Computed values

When ordered Sc0.25In0.5Ga0.25N (P3m1, #156) (biaxial ε_∥ = -1.2%, (0001) plane) is calculated with DFT (PBE), the strain along the (0001) plane normal is 0.890 %. We ran SevenNet-l3i5 (machine-learned potential) on Ga4Al2N3P3 (P3m1, #156) and found that its bulk elastic modulus is 96 GPa. When ZnO (P42/mnm) (+3% biaxial strain in the (001) plane) is calculated with DFT (PBEsol), the effective mass of electrons is 0.14 mₑ. In the lab, unstrained ZnO (phase not stated) shows an electron mass of 0.24 m_e (single crystal, bare mass, magnetic field perpendicular to c, cyclotron resonance). When Na2ZnSiO4 (Pc, #7) (biaxial ε_∥ = -1.2%, (001) plane) is calculated with DFT (PBE), the effective mass of electrons is 0.42 mₑ. We ran PBEsol+D3(BJ) on 8H-ZnS (biaxial ε_∥ = -4.5%, (0001) plane) and found that its volume per atom is 17.6 Å³ per atom. Experiment gives unstrained ZnS (8-layer polytype, P63mc) a volume of 19.71 Å³/atom (diffraction). When Mn2CoAuGe2 (P-6m2, #187) is calculated with MACE-MPA-0 (machine-learned potential) (remark: not the ground state), the elastic stiffness c44 is 23.54 GPa, the Voigt-Reuss-Hill Poisson ratio ν_VRH is 0.382, the aggregate compressional wave velocity V_P is 4.090 km/s, the speed of sound (shear waves, polycrystal) is 1.789 km/s and the Θ_D (elastic) is 244.7 K. When 3R-MoS2 (R3m) is calculated with DFT-LDA, the G_Hill is 48.41 GPa, the Hill Young's modulus E_H is 117.2 GPa, the elastic stiffness c11 is 248.7 GPa, the elastic stiffness c12 is 64.35 GPa and the elastic stiffness c13 is 19.59 GPa. Experiment gives MoS2 (phase not stated) a Young's modulus of 270 GPa (2D material). We ran PBE+D4 on In3Ga2NSb4 (R3m, #160) (remark: doubtful: it includes the strain energy of another functional's geometry) and found that its E_f is 0.11 eV/atom. When CuPt-ordered InGaAs2 (R3m) (+1% biaxial strain in the (0001) plane) is calculated with DFT (PBEsol), the lowest Γ-point phonon frequency excluding acoustic modes (imaginary reported as negative) is 47.10 1/cm. We ran LAK on PtNiCu2 (C2/m, #12) (remark: doubtful: it includes the strain energy of another functional's geometry) and found that its E_f is -0.07 eV/atom. We ran DFT (PBEsol) on Cd2HgF6 (P-3m1, #164) and found that its volume per atom is 13.4 Å³ per atom. When Co10In3Ga2Si (Pm, #6) is calculated with DFT (PBE), the magnetic moment is 0.56 μB per atom. When TiFeO3 (Cmcm, #63) is calculated with revTPSS, the calculated E_g is 0.00 eV. We ran WC on HfZr2SiO8 (I-4) (at 15 GPa) (remark: doubtful) and found that its effective mass of electrons is 1.34 mₑ. We ran DFT (PBE) on Li3In2 (R-3m, #166) and found that its electronic density of states near the Fermi level (within about 0.2 eV) is 0.217 states/eV per atom, its free-carrier plasma energy averaged over all directions is 5.332 eV, its basal-plane Drude plasma energy ħω_p is 5.701 eV, its ħω_p,c is 4.504 eV, its (ρλ)_avg over directions is 17.07 10⁻¹⁶ Ω m² and its ab-plane ρ × λ is 15.06 10⁻¹⁶ Ω m². We ran r2SCAN meta-GGA on Y2RhZn (P4/mmm, #123) (biaxial ε_∥ = -1.5%, (001) plane) and found that its electronic density of states near the Fermi level (within about 0.2 eV) is 0.630 states/eV per atom. When W3MoO12 (P4) (+1.5% biaxial strain in the (001) plane) is calculated with DFT (PBE) (remark: without LO-TO splitting), the highest Γ-point phonon frequency is 1021 1/cm. We ran HSE06@PBE on Zn4WO7 (F-43m, #216) (biaxial ε_∥ = -2%, (111) plane) and found that its calculated E_g is 4.67 eV. We ran DFT (PBE) on schafarzikite-type NiSb2O4 (remark: not the ground state) and found that its largest local magnetic moment (spin contribution) is 1.570 μB. When ordered CdSe0.5Te0.5 (R-3m, #166) (biaxial ε_∥ = +1.2%, (0001) plane) is calculated with DFT (PBEsol), the electronic density of states near the Fermi level (within about 0.2 eV) is 0.348 states/eV per atom, the Fermi velocity averaged over the Fermi surface is 4.393 10⁵ m/s, the E(ε) − E(0) is 1.860 meV per atom and the mean in-plane normal stress in the tension-positive convention is 0.998 GPa. We ran DFT (PBE) on C (Fd-3m) and found that its effective mass of electrons is 0.40 mₑ. In the lab, C (Fd-3m) shows an electron mass of 0.386 m_e (diamond, single crystal, conductivity, time-resolved cyclotron resonance). When NaInF4 (R-3m, #166) is calculated with DFT (PBEsol), the E_f is -2.61 eV/atom. We ran r2SCAN meta-GGA on wurtzite BP (P63mc, #186) and found that its elastic stiffness c13 is 19.62 GPa, its elastic stiffness c33 is 481.5 GPa, its elastic stiffness c44 is 145.3 GPa, its Voigt-Reuss-Hill Poisson ratio ν_VRH is 0.116, its hardness (Vickers, empirical estimate) is 26.57 GPa and its aggregate compressional wave velocity V_P is 11.66 km/s. Measurements on BP (F-43m) find a Poisson's ratio of 0.19. Measurements on BP (sphalerite (L.T.), F-43m) find a microindentation hardness of 37 GPa. We ran r2SCAN meta-GGA on TiNb5N6 (Cmmm, #65) and found that its electronic density of states near the Fermi level (within about 0.4 eV) is 0.454 states/eV per atom. We ran r2SCAN meta-GGA on orthorhombic NiGe (+0.8% strain applied along the [100] axis) and found that its calculated E_g is 0.00 eV. When GaAl2 (P-3m1) is calculated with BLYP, the volume per atom is 18.7 Å³ per atom. We ran PET-OMat-S (machine-learned potential) on In4SbAs3 (P-43m) and found that its E_f is -0.19 eV/atom. We ran CHGNet 0.3.0 (machine-learned potential) on B2 CoAl (Pm-3m) and found that its G_Hill is 55.68 GPa, its Hill Young's modulus E_H is 150.6 GPa, its elastic stiffness c11 is 225.5 GPa, its elastic stiffness c12 is 142.6 GPa, its elastic stiffness c44 is 67.83 GPa and its Voigt-Reuss-Hill Poisson ratio ν_VRH is 0.352. When CoAl (Pm-3m) is measured, the Young's modulus is 300 GPa. When ordered Hf0.75Zr0.25O2 (C2/m, #12) (biaxial ε_∥ = -3%, (001) plane) is calculated with DFT (PBE), the volume per atom is 12.3 Å³ per atom. We ran HSE06@PBE on HfGeO4 (Cmmm, #65) (+0.75% strain applied along the [010] axis) and found that its calculated E_g is 3.22 eV. When HfGe3O8 (Amm2) is calculated with DFT (PBEsol), the volume per atom is 10.4 Å³ per atom. We ran DFT (PBEsol) on LaBrCl2 (Pm, #6) (-3% strain applied along the [100] axis) and found that its lattice parameter a is 7.276 Å, its cell parameter along the b axis is 4.408 Å, its c lattice constant is 7.565 Å, its density is 4.486 g/cm3, its mean NN distance is 2.936 Å and its distance from lanthanum to the closest atom in its first coordination shell is 2.859 Å.